{"formula": "Au2LiP2Yb", "sg": "No. 164", "xc": "PET-OMat-S (machine-learned potential)", "compression modulus [GPa]": 58}
{"formula": "Zr2AgGa3", "sg": "R-3m", "xc": "PET-OMat-S (machine-learned potential)", "compression modulus [GPa]": 108}
{"formula": "ReRu2Y2", "sg": "No. 71", "xc": "PBEsol", "compression modulus [GPa]": 152}
{"formula": "Ba2UCoS6", "sg": "Fm-3m", "xc": "SevenNet-l3i5 (machine-learned potential)", "compression modulus [GPa]": 62}
{"formula": "Ag2CaS2", "sg": "No. 141", "xc": "SevenNet-0 (machine-learned potential)", "compression modulus [GPa]": 45}
{"formula": "SeTe4Zn5", "sg": "No. 119", "xc": "HSE06", "compression modulus [GPa]": 50}
{"formula": "Cu3In2", "sg": "No. 164", "xc": "MACE-MPA-0 (machine-learned potential)", "compression modulus [GPa]": 80}
{"formula": "GeO8SiTi2", "sg": "No. 119", "case": "cell parameters taken from Hf2SiGeO8", "xc": "PBEsol", "compression modulus [GPa]": 127}
{"formula": "CCa4Mn4N3P4", "sg": "No. 107", "xc": "SevenNet-l3i5 (machine-learned potential)", "compression modulus [GPa]": 94}
{"formula": "Ba2Ca2ZnCu", "sg": "Amm2", "xc": "PET-OMat-S (machine-learned potential)", "compression modulus [GPa]": 18}
{"formula": "K2NbRuO6", "sg": "Fm-3m", "xc": "MACE-MPA-0 (machine-learned potential)", "compression modulus [GPa]": 157}
{"formula": "HgSSe4Zn4", "sg": "No. 119", "xc": "PBEsol", "compression modulus [GPa]": 64}
{"formula": "LaMg3Sc2", "sg": "No. 123", "xc": "HSE06", "compression modulus [GPa]": 43}
{"formula": "AlB2-type MnB2", "sg": "P6/mmm", "xc": "CHGNet 0.3.0 (machine-learned potential)", "remark": "not the ground state", "compression modulus [GPa]": 324, "experiment": "bulk modulus 169.9 GPa (powder, X-ray diffraction in a diamond anvil cell)"}
{"formula": "Al2Co2FeIrTi2", "sg": "No. 115", "xc": "PBEsol", "compression modulus [GPa]": 213}
{"formula": "Ca2H2O3", "sg": "No. 164", "xc": "rev-vdW-DF2", "compression modulus [GPa]": 42}
{"formula": "Al2Bi3Ga", "sg": "No. 156", "xc": "r2SCAN", "compression modulus [GPa]": 44}
{"formula": "CsK2Cl3", "sg": "P-3m1", "xc": "PET-MAD-S 1.6+D3(BJ) (machine-learned potential)", "compression modulus [GPa]": 18}
{"formula": "InAl3As4", "sg": "I4/mmm", "xc": "r2SCAN", "compression modulus [GPa]": 84}
{"formula": "CO2", "sg": "Pa-3", "xc": "BEEF-vdW", "compression modulus [GPa]": 10, "experiment": "bulk modulus 6 GPa (I, high-pressure phase, zero-pressure value)"}
{"formula": "O3TeZn4", "sg": "No. 121", "xc": "PBEsol", "compression modulus [GPa]": 104}
{"formula": "B2GaGeHf4", "sg": "No. 187", "xc": "PBEsol", "compression modulus [GPa]": 124}
{"formula": "Hf2SnSe6", "sg": "P-31m", "xc": "BEEF-vdW", "compression modulus [GPa]": 21}
{"formula": "Co2Cu3", "sg": "No. 166", "xc": "PET-OMat-S (machine-learned potential)", "compression modulus [GPa]": 161}
{"formula": "AuC4CuK2", "sg": "No. 123", "case": "cell parameters taken from Rb2CuAuC4", "xc": "r2SCAN", "compression modulus [GPa]": 28}
{"formula": "Cu2HgS2Se2Sn", "sg": "No. 1", "xc": "PET-OMat-S (machine-learned potential)", "compression modulus [GPa]": 55}
{"formula": "Bi3S2Se2", "sg": "No. 12", "xc": "PET-OMat-S (machine-learned potential)", "compression modulus [GPa]": 32}
{"formula": "Hf2O3", "sg": "No. 12", "xc": "PBEsol", "compression modulus [GPa]": 155}
{"formula": "PoZr", "sg": "No. 194", "xc": "PET-MAD-S 1.6 (machine-learned potential)", "compression modulus [GPa]": 78}
{"formula": "Se2SnTa", "sg": "No. 194", "xc": "PBEsol", "compression modulus [GPa]": 70}
{"formula": "KLiZnS2", "sg": "I-4m2", "xc": "PET-MAD-S 1.6 (machine-learned potential)", "compression modulus [GPa]": 32}
{"formula": "CrHf2MnZr2", "sg": "No. 63", "case": "cell parameters taken from Zr2CrTi2Mn", "xc": "PET-OMat-S (machine-learned potential)", "compression modulus [GPa]": 177}